Computed values

Compound  Symmetry  Method  Cell volume per atom [Å³ per atom]  experiment
CePt  Cmcm  HSE06+D3  23.1  volume = 23.78 Å³/atom (diffraction)
scacchite (manganous chloride)  R-3m  optB86b-vdW  22.4  -